Simulation summary

| Formula | Space group | Case | Method | Remark | Result | experimental value |
|---|---|---|---|---|---|---|
| B2 AlRu | Pm-3m, No. 221 | - | r²SCAN | - | density of electronic states g(E) within roughly 0.4 eV on either side of the Fermi level 0.698 states/eV per atom; polycrystalline shear modulus in the Voigt-Reuss-Hill approximation 117.3 GPa; E_VRH 299.1 GPa; C11 346.9 GPa; C12 158.4 GPa; C44 135.9 GPa | shear modulus = 106 GPa (polycrystal, experimental column of Table 8), Young's modulus = 267 GPa (B2) |
| MgSiO3 | R32 | Al substituting for Si, 1 in 8 | GGA-PBE | - | substitutional energy 0.98 eV | - |
| (100) t-HfO2 surface | - | t_film = 5.3 Å | LDA | - | electron affinity χ 2.53 eV | HfO2 (phase not stated): electron affinity = 2.7 eV |
| C | Fmmm | sheet, 2 layers | rev-vdW-DF2 | - | lowest q = 0 optical phonon frequency ν_opt (minus sign if imaginary) 37.57 cm⁻¹ | - |
| TiSiO4 | C2 | Zr substituting for Ti, 1 in 6 | GGA-PBEsol | - | a 9.182 Å; b lattice parameter 5.179 Å; c-axis length 9.237 Å; average of the 4 shortest interatomic distances from the doping site 1.949 Å; relative variation of the volume per atom 0.970 % | - |
| NbMo | - | slab cut parallel to the (100) plane, thickness ≈ 8 Å, Re substituted for the outermost Mo | RPBE | doubtful | density of electronic states g(E) within roughly 0.2 eV on either side of the Fermi level 0.964 states/eV per atom | - |
| PtSe2O5 | C2/c | - | LDA | doubtful | direction-averaged hole mass m_h (harmonic mean) 1.084 m_0 | - |
| beta-Si3N4 | P6_3/m, No. 176 | N-site O (ON) (site 1 of 2), 1 out of 16 | PBE+D3(BJ) | doubtful: it includes the strain energy of another functional's geometry | substitutional energy 1.44 eV | - |